First-principles data

Crystal  Symmetry  Case  measured  Functional  Remark  Result
MgTe  F-43m  +1% uniaxial strain along [110]  unstrained MgTe (phase not stated): zone-centre TO phonon 235 cm⁻¹ (300 K, Raman spectroscopy)  PBEsol  without LO-TO splitting  highest optical phonon frequency at Γ 238 cm-1
orthorhombic Cs₂ZnSi  No. 63  -  -  HSE06  -  V/N 38.9 Å^3/atom
rhombohedral PtNi₂Si₄  No. 166  at 9 gigapascals  -  MACE-MPA-0 (machine-learned potential)  -  V/N 13.3 Å^3/atom
hexagonal Zr₃RhCu₂Al₃  No. 189  -  -  rMS-RPBEl  -  E_form -0.63 eV per atom
orthorhombic CsAuZnTe₂  No. 67  -  -  r2SCAN  doubtful  CBM effective mass 0.31 mₑ
tetragonal TaAu₃  No. 123  -  -  r2SCAN  -  V/N 17.4 Å^3/atom
rhombohedral NaGaO₂  No. 166  -  -  HSE06  -  calculated band gap Eg 5.02 eV
hexagonal NbRuSi  No. 187  (10-10) plane strained biaxially by +3%  -  PBEsol  without LO-TO splitting  highest optical phonon frequency at Γ 380 cm-1
orthorhombic Hf₂WAu  No. 65  -  -  HSE06  -  calculated band gap Eg 0.00 eV
tetragonal Mg₃BN₃  No. 123  at 4 gigapascals  -  PET-MAD-S 1.6 (machine-learned potential)  -  frequency of the lowest Γ-point optical mode (negative values denote imaginary frequencies) 155.5 cm-1; mean phonon thermal conductivity κph at a temperature of 300 K 22.30 W/(m K); phonon thermal conductivity perpendicular to the c-axis at 300 K 26.21 W/(m K); κL,c(300 K) 14.49 W/(m K); direction-averaged lattice contribution to the thermal conductivity at 300 K with every element isotopically pure 23.48 W/(m K)
CaTiF6  Fm-3m  -  CaTiF6 (R-3m): volume 16.99 Å³/atom (diffraction)  SevenNet-l3i5+D3(BJ) (machine-learned potential)  -  V/N 17.8 Å^3/atom
hexagonal Ti₄Al₃  No. 191  -  -  r2SCAN  -  V/N 16.2 Å^3/atom
AgTlSnF6  P312  -  -  PBEsol  -  elastic stiffness coefficient c44 9.59 GPa; νH 0.382; aggregate compressional wave velocity VP 2.490 km s⁻¹; vt (polycrystal) 1.089 km s⁻¹; Debye temperature (elastic) 136.7 K
monoclinic CsH₂N  No. 11  -  -  r2SCAN  -  calculated smallest valence-to-conduction band gap at the same k-point 2.543 eV
MgAu2GeS4  I-4  -  -  PBEsol+D3(BJ)  doubtful: the gap is so narrow that the bands may be inverted  hole eff. mass (directional harmonic avg.) 0.172 mₑ
KVOBr3Cl  P1  +1.5% biaxial strain in the (001) plane  -  r2SCAN  -  lattice constant b 6.835 Å; unit-cell parameter c 7.243 Å; ρ 3.281 g/cm^3; mean NN distance 2.279 Å; minimum first-shell coordination distance d_min of Br 2.430 Å; d_max from Br to its first coordination shell 2.456 Å
Ac4Se3STe2  Cm  -0.5% uniaxial strain along [010]  -  r2SCAN  -  E_strained − E_unstrained 0.121 meV atom⁻¹; longitudinal stress in uniaxial tension (+) or compression (−) -0.214 GPa
tetragonal CsRbCaH₄  No. 107  -  -  r2SCAN  -  bulk modulus B0 17 GPa
rhombohedral LiAuH₂  No. 166  -  -  HSE06  -  calculated smallest valence-to-conduction band gap at the same k-point 1.113 eV
orthorhombic Ta₂Mo₂CN₃  No. 25  -  -  MACE-MPA-0 (machine-learned potential)  -  frequency of the lowest Γ-point optical mode (negative values denote imaginary frequencies) 88.31 cm-1
rhombohedral MgSiO₃  No. 155  at 6 gigapascals  MgSiO3 (enstatite, Pbca) at ambient pressure: band gap 8.8 eV (300 K, normal-incidence specular reflectance)  WC  -  calculated smallest valence-to-conduction band gap at the same k-point 5.706 eV
rhombohedral NaLi₂BiCl₆  No. 146  -  -  AM05  -  CBM effective mass 1.10 mₑ
tetragonal TaPt  No. 129  -  -  HSE06  -  bulk modulus B0 255 GPa
hexagonal Ta₂Ti₃C₂N₃  No. 187  -  -  PBEsol  -  bulk modulus B0 282 GPa